Calculated properties

FeGa (Pm-3m), Pb replacing Ga, site fraction 1/16 | PBEsol (remark: doubtful) | net spin magnetization integrated over the cell: 9.182 Bohr magnetons
Zr2Si(101) (I4/mcm), 6.2 Å thick | PBEsol | work function Φ: 3.35 eV
H4FeO2Cl2 (C2/m) | r²SCAN (remark: doubtful: it relaxed to a cell whose proportions differ from the given one's by over 8%) | atomic volume: 12.0 Å3/atom; vs experiment: volume 12.06 Å³/atom (diffraction)
TiSi2O6 (C222) | PBEsol | atomic volume: 15.7 Å3/atom
GeSi3C(010) (Cm), 3.5 Å thick | r²SCAN (remark: doubtful: it includes the strain energy of another functional's geometry) | E_surf: 1.04 J/m^2
zinc-blende GaSb (F-43m), (110) surface, 17.3 Å film | HSE06 | E_vac − E_VBM: 4.84 eV; vs experiment: ionisation energy 4.76 eV (single crystal, (110) face, photoelectric threshold)
Mg2SnBr6 (C2/m), 2D sheet, layer count 2 | r²SCAN+D3(BJ) | conduction band minimum below the vacuum level: 3.39 eV
ordered Ge0.5Si0.5O2 (Cmmm) | r²SCAN | atomic volume: 8.6 Å3/atom